- ordered Hf0.5Zr0.5O2 in Cmmm: DFT-PBEsol lowest zone-center optical phonon frequency (negative if imaginary) 109.8 1/cm, direction-averaged lattice contribution to the thermal conductivity at room temperature 19.38 W/m·K, directionally averaged lattice thermal conductivity at room temperature without isotope scattering 19.56 W/m·K
- CaMg2Te3 in C2/m: PET-OMAD-S (machine-learned potential) volume per atom 27.4 Å³ per atom
- AgInGeSe4 in I-4, +1% uniaxial strain along [001]: DFT-PBEsol (remark: without LO-TO splitting) highest-frequency Γ mode without LO–TO splitting 270 1/cm
- BePbZn2S4 in I-42m: B3LYP+SOC computed direct gap Eg,dir 2.636 eV, shear modulus (VRH average) 12.62 GPa, VRH-averaged elastic modulus E 35.35 GPa, elastic constant C11 95.71 GPa, elastic constant C12 51.58 GPa, elastic constant C13 48.80 GPa
- RbBaSb in F-43m: MGGAC electron band mass 1.07 m_0
- dimolybdenum nitride in I41/amd: hybrid DFT (HSE06) computed E_gap 0.00 eV; vs experiment: Mo2N (phase not stated): band gap 0 eV (a metal, no gap)
- dhcp Pd in P63/mmc: GFN1-xTB (tight binding) volume per atom 15.9 Å³ per atom; vs experiment: Pd (Fm-3m): volume 14.75 Å³/atom (diffraction)
- Nb2Se3Te in P-6m2: DFT (LDA) (remark: doubtful: it includes the strain energy of another functional's geometry) ΔEf -0.72 eV/atom
- Mg2ZnO3 in Cmcm: PET-OMat-S (machine-learned potential) direction-averaged lattice contribution to the thermal conductivity at room temperature 19.01 W/m·K, directionally averaged lattice thermal conductivity at room temperature without isotope scattering 19.48 W/m·K
- ordered GaI0.5Br0.5 in C2/m: HISS+SOC computed E_gap 1.28 eV
- Fr2YInI6 in Fm-3m: DFT-PBEsol (remark: without LO-TO splitting) highest-frequency Γ mode without LO–TO splitting 160 1/cm
- Si2SO3 in C2: DFT-PBEsol transverse sound velocity vt of the polycrystalline aggregate 3.555 km/s, elastic Debye temperature θD 454.0 K
- InBPSb in Pmm2: PET-OMat-S (machine-learned potential) lowest zone-center optical phonon frequency (negative if imaginary) 17.26 1/cm
- Rh2CuSi in Fm-3m: r2SCAN+rVV10 ΔEf -0.58 eV/atom
- Hf2Sn2O in P-3m1: DFT (r2SCAN) ρ_calc 10.05 g/cm^3, ⟨dNN⟩ 2.605 Å, lattice parameter along the a axis 3.277 Å, c-axis lattice parameter 10.85 Å, mean bond length between the Sn site and its 12 nearest neighbours 3.388 Å
- Ni2CuZn5 in I4/mmm: MACE-MPA-0 (machine-learned potential) volume per atom 12.8 Å³ per atom
- iron palladium in I41/amd, (001)-plane biaxial strain: +1%: PET-OMat-S (machine-learned potential) strain energy 1.470 meV per atom, average in-plane stress (tensile positive) 1.641 GPa
- NiAl2 in Fm-3m: DFT-PBEsol lowest zone-center optical phonon frequency (negative if imaginary) 278.8 1/cm
- ScGaAlN3 in I4mm, (110)-plane biaxial strain: +4.5%: PBE0 computed E_gap 2.83 eV
- Rb2AuAgSe2 in C2/m: DFT-PBEsol low-frequency dielectric constant 9.0
- Zr4P2Se3S in Pm: rVV10 compression modulus 51 GPa
- K4Au4Se3S in Pm: GW (G₀W₀@HSE06) computed E_gap 3.54 eV
- Y2CuIn in Fm-3m: DFT-PBEsol (remark: without LO-TO splitting) highest-frequency Γ mode without LO–TO splitting 154 1/cm
- Ge4PbC3 in P3m1: DFT (r2SCAN) ρ_calc 6.786 g/cm^3, ⟨dNN⟩ 1.991 Å, lattice parameter along the a axis 3.530 Å, c-axis lattice parameter 12.10 Å, mean bond length between the Pb site and its 3 nearest neighbours 2.245 Å